[SevenNet-l3i5 (machine-learned potential)] YCuSnS3 [Ama2, orthorhombic]: average volume per atom = 22 Å^3/atom
[LDA] Na2O (sodium oxide) [P42/mnm, tetragonal]: average volume per atom = 16 Å^3/atom [measured: Na2O (Fm-3m): volume 14.25 Å³/atom (diffraction)]